| Formula | Symmetry | System | Functional | Result | measured |
|---|---|---|---|---|---|
| Sc₂TeO₆ | P321, trigonal | - | derived from HSE06, and from the study of self-trapping (r2SCAN, with the carrier's self-interaction removed), with any spin-orbit correction | calculated band gap, with any spin-orbit shift, less the depth of the self-trapped electron's level 3.09 eV | - |
| GaTaF₆ (gallium tantalum fluoride) | P1, triclinic | - | r2SCAN | density 4.77 g/cm³; energy above competing phases 29 meV/atom; cohesive energy 5.06 eV/atom | - |
| L11 CoPt | R3̄m, rhombohedral | - | r2SCAN | largest atomic moment 2.09 μB; magnetisation 0.97 T; size of the spin polarisation at Fermi level 62 %; lead of parallel spins over the best other order 112.1 meV per magnetic atom | CoPt (L1_0, P4/mmm): saturation magnetisation 1.02 T; CoPt (P4/mmm): ordered moment 1.7 μB (powder, for Co, neutron diffraction) |
| RaHfTe₃ (radium hafnium telluride) | Pnma, orthorhombic | elements: metals | r2SCAN+rVV10 | energy of the cheapest swap of two unlike atoms 3.53 eV | - |
| intermetallic YCo₂Ga | Pmma, orthorhombic | - | r2SCAN | energy of formation -0.34 eV per atom | - |
| orthorhombic SrSnO3 | Pnma | neutral O vacancy, O-rich | r2SCAN | defect formation energy 4.69 eV | - |
| Co₂Pt₂N (cobalt platinum nitride) | I4/mmm, tetragonal | (101) facet | r2SCAN | surface energy 1.66 J/m² | - |
| LuHf2Re6 | R-3m | (10-11) surface | r2SCAN | work function 3.62 eV | - |
| CaAl₂Te₄ (calcium aluminum telluride) | I422, tetragonal | - | r2SCAN+rVV10 | density 4.56 g/cm³; energy above competing phases 28 meV/atom; cohesive energy 3.70 eV/atom | - |
| intermetallic Zr₆Os₄Hg₃ | I4/mmm, tetragonal | compare: mixture | LDA against the same mixture relaxed again | energy in LDA above the mixture of its competing phases 14 meV per atom | - |
| BaSr₇In₄O₁₂Cl₄ | Cm, monoclinic | - | r2SCAN+rVV10 | net moment 0.00 μB per atom | - |
| CsKLi₂Mn₄As₄ | P4mm, tetragonal | - | r2SCAN | volume 22.9 Å³ per atom | - |
| BiSb₇Te₁₂ | C2/m, monoclinic | - | r2SCAN+rVV10 | bulk modulus 31 GPa | - |
| Ho3Ga8 | Immm | - | r2SCANh | energy of formation -0.61 eV per atom | - |
| intermetallic CuPb₂Sn(001) slab | I4/mcm, tetragonal | - | r2SCAN | surface energy 0.24 J/m² | - |
| RaGe3 | R-3m | - | r2SCAN+rVV10 | net moment 0.00 μB per atom | - |